Calculated properties

orthorhombic CdInGaTe$_4$ (space group #16) by DFT-PBEsol → lowest optical phonon at the zone centre (negative if imaginary) 40.84 cm⁻¹
CsCl-type CoFe by DFT-PBEsol → volume 11.0 Å³/atom; vs experimental value: volume 11.66 Å³/atom (diffraction)